Q: What does PBEsol give for tetragonal Zn2Cd2O3S in P4/mmm, no. 123?
A: The formation enthalpy is -0.89 eV atom⁻¹.

Q: What does Stillinger-Weber (force field) give for Zn3S2Se in Imm2?
A: The bulk modulus is 82 GPa.

Q: What does PBEsol give for rhombohedral NiAg in R-3m, no. 166 ((11-20) biaxial strain, ε_∥ = +3%, ε_⊥ = 0)?
A: The calculated E_gap is 0.00 eV.

Task: estimate the rSCAN result for a nanosheet of Bi2Se2Te.
Answer: ionization energy 6.16 eV

Q: What does LDA (VWN) give for NaYAsBr in R3m (at 4 GPa)?
A: The calculated E_gap is 1.63 eV.

Task: estimate the PBEsol result for WMoO6 in P4/mmm.
Answer: second-order elastic constant C33 612.5 GPa, second-order elastic constant C44 66.33 GPa, ν_H 0.276, longitudinal sound velocity v_l (polycrystalline) 8.406 km s⁻¹, isotropic aggregate V_S 4.676 km s⁻¹ and Debye temperature from elastic wave velocities 647.7 K

Task: estimate the PET-OMAD-S (machine-learned potential) result for monoclinic Ga2InBN4 in Pm, no. 6.
Answer: mean atomic volume 10.8 Å^3/atom

Q: What does r2SCAN give for bromargyrite (AgBr) (under 1 GPa)?
A: The mean atomic volume is 23.7 Å^3/atom.
In experiments on AgBr (Fm-3m) at ambient pressure, the volume is 24.04 Å³/atom (diffraction).

Q: What does rVV10 give for hexagonal TaReS4 in P-6m2, no. 187 (under 1 GPa)?
A: The mean atomic volume is 18.8 Å^3/atom.

Task: estimate the SevenNet-0 (machine-learned potential) result for monoclinic Mo4S5Te3 in Pm, no. 6 (remark: doubtful: it includes the strain energy of another functional's geometry).
Answer: formation enthalpy -0.63 eV atom⁻¹

Task: estimate the LDA result for monoclinic Pt2Pd2GeSi3 in Pm, no. 6 (-2.25% axial strain in the [010] direction).
Answer: electronic density of states near the Fermi level (within about 0.2 eV) 0.287 states/eV per atom

Task: estimate the PBEsol result for InGa3As3Bi in Amm2.
Answer: formation enthalpy -0.16 eV atom⁻¹

Q: What does PBEsol give for HfZrO4 in R-3m?
A: The lattice parameter along the a axis is 3.572 angstrom, the unit cell dimension c is 17.50 angstrom, the crystal density is 8.595 g/cm^3 and the mean nearest-neighbour distance is 2.183 angstrom.

Q: What does PBE+D3(BJ) give for MgInAlO4 in Imma?
A: The harmonic average of the effective mass of holes over crystal directions is 1.424 m0.

Q: What does PET-OMat-S (machine-learned potential) give for monoclinic La2Cu2ZnSn in Pc, no. 7?
A: The G_Hill is 19.46 GPa and the polycrystalline Young's modulus (Hill) is 51.74 GPa.

Task: estimate the r2SCAN result for monoclinic HfGeO4 in C2/m, no. 12.
Answer: ε(0) 14.7

Q: What does PW91 give for tetragonal Sb2NAs in P-4m2, no. 115?
A: The formation enthalpy is 0.57 eV atom⁻¹.

Task: estimate the PET-OMat-S (machine-learned potential) result for D03 Fe3Ga in Fm-3m.
Answer: mean atomic volume 11.9 Å^3/atom
As measured, Fe3Ga (Pm-3m) has a volume of 12.67 Å³/atom (diffraction).

Q: What does PBEsol give for tetragonal PtSi in P4/nmm, no. 129?
A: The formation enthalpy is -0.69 eV atom⁻¹.
When PtSi (Pnma) is measured, the formation enthalpy is -120 kJ/mol (298.15 K).

Q: What does PBE give for monoclinic Li2ScTaS4 in P2/m, no. 10?
A: The electronic density of states near the Fermi level (within about 0.2 eV) is 0.343 states/eV per atom.

Task: estimate the PBE result for BaPbZr2O6 in Pmm2.
Answer: lattice parameter along the a axis 4.205 angstrom, cell parameter along the b axis 8.402 angstrom, unit cell dimension c 4.248 angstrom, crystal density 6.893 g/cm^3, mean nearest-neighbour distance 2.193 angstrom and minimum distance from Ba to its nearest neighbors 2.890 angstrom

Q: What does PET-MAD-S 1.6+D3(BJ) (machine-learned potential) give for monoclinic Cu2Al2Se3Te in C2, no. 5?
A: The formation enthalpy is -0.64 eV atom⁻¹.

Task: estimate the MACE-MPA-0 (machine-learned potential) result for rhombohedral InGa3P4 in R3m, no. 160.
Answer: mean atomic volume 22.3 Å^3/atom

Task: estimate the PBEsol result for tetragonal MnFeGe4 in I422, no. 97.
Answer: mean atomic volume 13.9 Å^3/atom